Calculated properties

According to N12, Sc2O2IBr (space group C2/m) (remark: doubtful: it includes the strain energy of another functional's geometry) has a mixing energy relative to ScOI and ScOBr in the C2/m structure of 13.63 meV atom⁻¹.

According to LDA (VWN), SnFeCd (space group P4/nmm) has a density of states N(E) averaged over approximately EF ± 0.4 eV of 1.037 states/eV per atom and a largest local magnetic moment (spin contribution) of 2.120 Bohr magnetons.

According to PBEsol, GaIn4P4Sb (space group Imm2) has a lowest optical phonon frequency at Γ (imaginary shown as negative) of 33.90 1/cm.

According to r²SCAN0, BiVO4 (space group C2/m) (on the lattice of InVO4) has a computed lowest direct band-gap energy E_dir of 4.265 eV.

According to r2SCAN, Cu2YLaS4 (space group P-3m1) has a direction-averaged hole mass mh (harmonic mean) of 0.757 m₀.

According to PBEsol, Zn4CdS4Se (space group R3m) has a direction-averaged hole mass mh (harmonic mean) of 0.397 m₀.

According to PBEsol, trilithium niobate (space group I-42m) has a static εr of 7. In the lab, Li3NbO4 (I-43m) shows a static permittivity of 15.8 (polycrystal, microwave dielectric measurement).

At the r2SCAN level, ZnPdLaCa (space group F-43m) (using the CaLaPdAu cell parameters) shows an electron-phonon resistivity at 300 K of 31 micro-ohm cm.